calcite-type FeBO3: theory against experiment

Density. Calculations give 4.26 g/cm³ with r2SCAN, 4.25 g/cm³ with HSE06, 4.09 g/cm³ with PBE+U, 4.311 g/cm³ with PBEsol, 4.15 g/cm³ with PBE, 4.26 g/cm³ with r²SCAN+U+rVV10, 4.23 g/cm³ with r²SCAN+U, 4.29 g/cm³ with r²SCAN+rVV10 and 4.28 g/cm³ with r²SCANh. In the lab it is 4.28 g/cm³ (trigonal, 298 K, X-ray density).

Lattice constant a. Calculations give 4.599 Å with r²SCAN0, 4.639 Å with revTPSS, 4.632 Å with vdW-DF3-opt2, 4.618 Å with PBE0, 4.699 Å with RPBE, 4.624 Å with r2SCAN, 4.612 Å with PBEsol, 4.633 Å with r²SCAN+U, 4.672 Å with PBE+U, 4.65 Å with optB88-vdW, 4.66 Å with PBE, 4.619 Å with HSE06, 4.419 Å with LDA and 4.591 Å with HSEsol. Experiment gives 4.626 Å (rhombohedral calcite structure, single crystal) and 4.628 Å (calcite type, 298 K, X-ray powder diffraction).

Bulk modulus. Calculations give 198 GPa with HSE06, 193 GPa with r2SCAN, 199 GPa with r²SCAN+rVV10, 201 GPa with r²SCAN+U+rVV10 and 196 GPa with r²SCAN+U. Measurements give 223.5 GPa (trigonal, 298 K, adiabatic, Hill average from measured single-crystal stiffnesses, Brillouin scattering).

Longitudinal speed of sound. Calculations give 8.89 km/s with r²SCAN+U. Measurements give 9.385 km/s (trigonal, 298 K, Hill average of single-crystal stiffnesses, Brillouin scattering).

Volume. Calculations give 8.94 Å³/atom with PBE0, 9.03 Å³/atom with the RPA on the volume (on r²SCAN's orbitals), 9.2 Å³/atom with rVV10, 8.88 Å³/atom with r²SCAN+D4, 8.96 Å³/atom with optB86b-vdW, 8.94 Å³/atom with r2SCAN, 8.95 Å³/atom with HSE06, 9.17 Å³/atom with PBE, 8.92 Å³/atom with vdW-DF3-opt2, 9.17 Å³/atom with B3LYP, 9.31 Å³/atom with PBE+U, 7.53 Å³/atom with LDA, 8.8 Å³/atom with PBEsol and 8.89 Å³/atom with vdW-DF-cx. In the lab it is 8.95 Å³/atom (diffraction).

Shear modulus. Calculations give 104 GPa with r²SCAN+U, 105 GPa with HSE06, 105 GPa with r²SCAN+U+rVV10, 102 GPa with r2SCAN and 104 GPa with r²SCAN+rVV10. Experiment gives 115.1 GPa (trigonal, 298 K, Hill average from measured single-crystal stiffnesses, Brillouin scattering).

Lattice constant c. Calculations give 13.36 Å with LDA, 14.54 Å with r²SCAN+U, 14.61 Å with rVV10, 14.71 Å with PBE+U, 14.65 Å with PBE, 14.43 Å with r²SCAN+D4, 14.53 Å with HSE06, 14.48 Å with r2SCAN, 14.73 Å with BEEF-vdW, 14.53 Å with PBE0, 14.48 Å with optB88-vdW, 14.47 Å with r²SCANh, 14.9 Å with RPBE and 14.35 Å with PBEsol. Measurements give 14.496 Å (calcite structure), 14.493 Å (rhombohedral calcite structure, single crystal) and 14.488 Å (calcite type, 298 K, X-ray powder diffraction).

Debye temperature. Calculations give 789 K with r²SCAN+U. Experiment gives 830.2 K (single crystal, 298 K, from elastic constants, Hill average from single-crystal elastic constants, Brillouin scattering).

Thermal expansion at 300 K. Calculations give 5.5 10⁻⁶/K with a learned potential, quasi-harmonic to first order, on a structure that the potential relaxed and DFT didn't, 6.3 10⁻⁶/K with r²SCAN+U, quasi-harmonic to first order and 6.5 10⁻⁶/K with r²SCAN+U. In the lab it is 8 10⁻⁶/K (powder, 295 to 903 K, high-temperature X-ray diffraction).

Néel temperature. Calculations give 301 K with r²SCAN+U fit to orders, Monte Carlo and 304 K with r²SCAN+U. Measurements give 347.85 K (powder, canted antiferromagnet, weak ferromagnetic ordering temperature, vibrating coil magnetometer), 348 K (weak ferromagnet), 348.35 K (single crystal) and 348.5 K (single crystal, approximate).